Within PBEsol, the (100) surface of Fe4CoPt3 [I4/mmm] (3.8 Å film) is found to have an electron work function of 5.0 eV.
Within HSE03, a (100)-oriented surface of PScSr [P4/nmm, tetragonal] (16.6-Å-thick slab) is found to have an electron work function of 3.1 eV.
Within PBEsol, a (11-20)-oriented surface of GeMg4Rh2Sn [P-6m2, hexagonal] (8.8-Å-thick slab) is found to have an electron work function of 4.2 eV.
Within rev-vdW-DF2, a (10-10)-cut slab of BiInO2 (roughly 9 angstroms thick, using the ordered phase's crystallographic axes) (remark: doubtful) is found to have an electron work function of 4.5 eV.
Within LDA, a (11-20)-oriented surface of CCuNb2S2 [P3m1, trigonal] (6.6-Å-thick slab) is found to have an electron work function of 4.6 eV.
The (110) surface of TiNb2Sn [F-43m] (9.3 Å film) was studied in PBEsol, where its electron work function equals 4.3 eV.
Within v2-sregTM, a (001)-oriented surface of AlMnSi [P4/nmm, tetragonal] (11.4-Å-thick slab) is found to have an electron work function of 4.8 eV.
The (001) surface of rock-salt InSe [Fm-3m] (14.5 Å film) was studied in TASK, where its electron work function equals 4.0 eV. Experiment gives InSe (R3m) a work function of 4.5 eV ((001) face, XPS secondary-electron cutoff).
Within PBEsol, the (110) surface of Fe3Al5 [P4/mmm] (6.2 Å film) is found to have an electron work function of 4.7 eV.
Within r2SCAN, a (100)-oriented surface of CuIn3Sr [I4mm, tetragonal] (9.0-Å-thick slab) is found to have an electron work function of 3.6 eV.
The (100) surface of Sc4CNO2 [I4/mmm] (11.2 Å film) was studied in r2SCAN (remark: doubtful), where its electron work function equals 2.3 eV.
Within PBEsol, a (110)-oriented surface of Ag2Gd [I4/mmm, tetragonal] (13.0-Å-thick slab) is found to have an electron work function of 3.5 eV.
Within r2SCAN, a bismuth substitutional on selenium (BiSe) (next to 3 Sn) in a sheet of Se8Sn3Te (sublattice concentration 1/24) (remark: doubtful) is found to have an electron work function of 5.9 eV.
Within r2SCAN, the (100) surface of CuGa2AsTe2 [I-4m2] (6.2 Å film) is found to have an electron work function of 4.7 eV.
A (311)-oriented surface of Ra2Si [Fm-3m, cubic] (9.7-Å-thick slab) was studied in HSE12s, where its electron work function equals 2.0 eV.
Within r2SCAN+rVV10, a (100)-oriented surface of In2MnO8Te [Cmmm, orthorhombic] (9.9-Å-thick slab) is found to have an electron work function of 7.1 eV.
Within PBEsol, the (001) surface of Nb2O2F3 [C2/c] (8.1 Å film) is found to have an electron work function of 3.9 eV.
Within PBEsol, a (10-10)-cut slab of IrPt2 (≈12-Å-thick layer, film plane {211} in the underlying cubic frame, outermost Pt exchanged for Ni) is found to have an electron work function of 5.2 eV.
A (010)-oriented surface of NbPd2Si2W [P21/m, monoclinic] (7.4-Å-thick slab) was studied in TM, where its electron work function equals 4.6 eV.
A (110)-oriented surface of Fe5ScTa4 [P4/mmm, tetragonal] (6.4-Å-thick slab) was studied in PBEsol, where its electron work function equals 4.5 eV.
A (001)-oriented surface of TbZn3 [Pnma, orthorhombic] (4.9-Å-thick slab) was studied in PBEsol, where its electron work function equals 3.1 eV.
The (10-10) surface of NbV5 [P-3m1] (7.4 Å film) was studied in SOGGA, where its electron work function equals 3.9 eV.
A sheet of NiTa2Se6 [C2/m] (2 layers) was studied in r2SCAN+D3(BJ), where its electron work function equals 5.2 eV.
A (110)-oriented surface of Co3Ti2Y [P4/mmm, tetragonal] (8.4-Å-thick slab) was studied in vdW-DF-C09, where its electron work function equals 3.2 eV.
Within PBEsol, a (010) film of Ba5ZnIn2 (about 7 Å thick (on the ordered crystal's own axes), with La for the outermost Ba) is found to have an electron work function of 2.6 eV.
Within HSE06, a (001)-oriented surface of Au5Ga2Zn2 [C2/m, monoclinic] (10.5-Å-thick slab) is found to have an electron work function of 4.3 eV.
A (11-20)-oriented surface of Cu2Ga2ScY [P-3m1, trigonal] (4.2-Å-thick slab) was studied in r2SCAN+D3(BJ)-ATM, where its electron work function equals 3.9 eV.
Within BLYP, a (11-20)-oriented surface of CoRu2 [P-6m2, hexagonal] (6.6-Å-thick slab) is found to have an electron work function of 3.9 eV.
Within BLYP, a (001)-oriented surface of B20 NiSi (4.5-Å-thick slab) (remark: doubtful) is found to have an electron work function of 4.2 eV. Experimentally, NiSi (Pnma) has a work function of 4.82 eV.
Within vdW-DF3-opt1, the (001) surface of In8GaBi2 [Immm] (8.1 Å film) is found to have an electron work function of 4.3 eV.
Within LDA, a (11-20)-oriented surface of Ge2MgSrZn2 [P-3m1, trigonal] (8.6-Å-thick slab) is found to have an electron work function of 3.2 eV.
Within LDA, a (010)-oriented surface of Ga3PdSn [P21/m, monoclinic] (5.8-Å-thick slab) is found to have an electron work function of 4.5 eV.